Computed values

Q: What does hybrid DFT (HSE06) give for LuAlSi2O7 (space group C2/c) (on the lattice of LuScSi2O7)?
A: The calculated band gap is 5.57 eV.

Task: estimate the hybrid DFT (HSE06) result for K$_2$TaSbO$_6$ (space group Fm-3m).
Answer: calculated band gap 4.27 eV

Q: What does DFT (PBE) give for an atomically thin sheet of ordered Ge$_{0.5}$Sn$_{0.5}$Se$_2$?
A: The calculated band gap is 0.27 eV.

Q: What does hybrid DFT (HSE06) give for Ce$_2$ZrO$_6$ (space group P-3m1) ((0001) in-plane biaxial strain of +0.8%)?
A: The calculated band gap is 3.29 eV.

Q: What does hybrid DFT (HSE06) give for ordered RuGe$_{0.5}$Si$_{0.5}$ (space group P2$_1$) (-1.5% [010] uniaxial strain) (remark: doubtful: the step to a band edge, which was taken from another method's bands, may not hold here)?
A: The calculated band gap is 0.52 eV.
Measurements on unstrained RuGe0.5Si0.5 (alloy, P213) find a band gap of 0.2 eV (electrical transport).

Task: estimate the RPBE result for Pt$_3$Ag (space group Pm-3m).
Answer: calculated band gap 0.00 eV

Q: What does HSE06@PBE give for BiInO$_3$ (bismuth indate) (space group R-3)?
A: The calculated band gap is 2.74 eV.

Q: What does MS2 give for Au2In (space group P63/mmc) (at 10 GPa)?
A: The calculated band gap is 0.00 eV.

Task: estimate the LDA (VWN) result for trigonal Zn2AsBr (space group P3m1).
Answer: calculated band gap 0.00 eV

Q: What does DFT (LDA) give for ZnCu3O4 (space group I4mm)?
A: The calculated band gap is 0.00 eV.

Q: What does HSE06@PBE give for ZnCdSSe (space group Pm) (+1% [010] uniaxial strain)?
A: The calculated band gap is 1.87 eV.
In the lab, Cd0.5Zn0.5S0.5Se0.5 (wurtzite, P63mc) shows a band gap of 2.43 eV (film, 300 K, optical transmission).

Task: estimate the DFT (PBEsol) result for Sr2ZrHfO6 (space group Fm-3m).
Answer: calculated band gap 3.46 eV

Q: What does DFT (PBEsol) give for MgInAlO4 (space group R3m)?
A: The calculated band gap is 2.58 eV.

Task: estimate the rev-vdW-DF2 result for Mg2CdZn3O6 (space group P3m1) (-2.4% biaxial strain in the (11-20) plane).
Answer: calculated band gap 1.42 eV

Task: estimate the PBE0@PBE result for 2H-silver aluminate.
Answer: calculated band gap 3.60 eV
Experiment gives AgAlO2 (β, cristobalite type) a band gap of 2.95 eV.

Q: What does DFT (PBEsol) give for ScTi3N4 (space group Pm-3m) (on the lattice of ScIn3N4)?
A: The calculated band gap is 0.00 eV.

Q: What does DFT (PBE) give for Sc$_2$O$_2$S (scandium oxysulfide) (space group I4/mmm)?
A: The calculated band gap is 1.74 eV.

Q: What does PBE0@PBE give for CaAg2GeO4 (space group I-42m) (+1.6% uniaxial strain along [100])?
A: The calculated band gap is 2.67 eV.

Q: What does optB86b-vdW give for MnAu$_2$ (space group I4/mmm) ((001) in-plane biaxial strain of +1.6%)?
A: The calculated band gap is 0.00 eV.

Q: What does LDA (VWN) give for β-lithium aluminide (+2% (111) biaxial strain, out-of-plane dimension fixed)?
A: The calculated band gap is 0.00 eV.
When unstrained LiAl (NaTl type, Fd-3m) is measured, the band gap is 0 eV (metallic, no gap).

Q: What does HSE06@PBE give for In$_2$AlSb$_3$ (space group I-4m2) ((001) in-plane biaxial strain of +0.5%)?
A: The calculated band gap is 0.75 eV.

Q: What does SCAN give for Y$_6$ScInN$_8$ (space group C2/m)?
A: The calculated band gap is 0.92 eV.

Task: estimate the hybrid DFT (HSE06) result for BaO (barium oxide) (space group P4/nmm) (cell parameters taken from PbO).
Answer: calculated band gap 3.53 eV
In experiments on unstrained BaO (rocksalt, Fm-3m), the band gap is 4.0 eV.

Task: estimate the LAK result for RuNi (space group R-3m).
Answer: calculated band gap 0.00 eV